r²SCAN+rVV10 run on lithium iron nitride (Li4FeN2) [Immm] finished: enthalpy of formation = -0.37 eV/atom
SevenNet-l3i5 (machine-learned potential) run on La-Ni-Al compound LaNi4Al [Cmmm] finished: enthalpy of formation = -0.49 eV/atom; vs experiment: LaNi4Al (P6/mmm): formation enthalpy = -58.6 kcal/mol (aluminum solution calorimetry)
r2SCAN meta-GGA run on manganese oxide (MnO) [P6_3mc], cell parameters taken from CdO finished: net spin moment = 2.50 Bohr magnetons per atom
SCAN+rVV10 run on calcium silver zinc silicide (CaAgZnSi2) [C2] (remark: doubtful: it includes the strain energy of another functional's geometry) finished: configurational energy (I-4m2 ordering taken as zero) = -0.940 meV atom⁻¹
HSE06 hybrid DFT run on Mg4Hg2STe5 [P3m1], external pressure of 1 GPa finished: theoretical bandgap energy = 0.00 eV
r2SCAN meta-GGA run on Pd2Ge [P4/nmm] finished: cell volume per atom = 15.5 Å³ per atom
DFT (PBEsol) run on barium strontium gold oxide (Ba3SrAu2O) [P1] finished: cell volume per atom = 31.2 Å³ per atom
DFT (PBEsol) run on Lu2C3N6 [C2/m] finished: theoretical minimum direct band gap = 2.622 eV
DFT (PBEsol) run on UPTe [I4/mmm] finished: cell volume per atom = 22.2 Å³ per atom; vs experiment: volume = 23.85 Å³/atom (diffraction)
MS2 run on magnesium lanthanum cobalt oxide (MgLa2CoO6) [R-3], under uniaxial strain of +1.6% in the [0001] direction finished: theoretical bandgap energy = 0.00 eV
r²SCAN+D3(BJ) run on C7H4NiO2S7 [C2/c], at 4 GPa finished: a = 11.12 Å, cell length b = 15.52 Å, unit cell dimension c = 7.666 Å, mass density = 2.526 g/cm3, average nearest-neighbor distance = 1.438 Å, smallest first-neighbour distance of hydrogen = 1.085 Å
HSE06 hybrid DFT run on AmO2 [Fm-3m] finished: highest spin magnetic moment among all atomic sites = 4.974 μB
PET-OMat-S (machine-learned potential) run on Sr2NiPt3Si4 [P-4m2] finished: cell volume per atom = 18.2 Å³ per atom
r2SCAN meta-GGA run on palladium titanium telluride (PdTi2Te4) [C2/m] finished: cell volume per atom = 24.5 Å³ per atom
MS-B86bl run on Ti-Ga-Al compound Ti4Ga3Al [Pmm2], cell parameters taken from Zr4Ga3Al finished: density of states within about 0.2 eV of the Fermi energy = 0.936 states/eV per atom
EAM (force field) run on Pt-Au compound Pt5Au [P-62m], cell parameters taken from Pt5Cu finished: GH = 70.06 GPa, Young's modulus (Voigt–Reuss–Hill average) = 196.1 GPa, elastic stiffness c11 = 473.3 GPa, elastic stiffness c12 = 309.7 GPa, elastic stiffness c13 = 250.4 GPa, elastic stiffness c33 = 397.7 GPa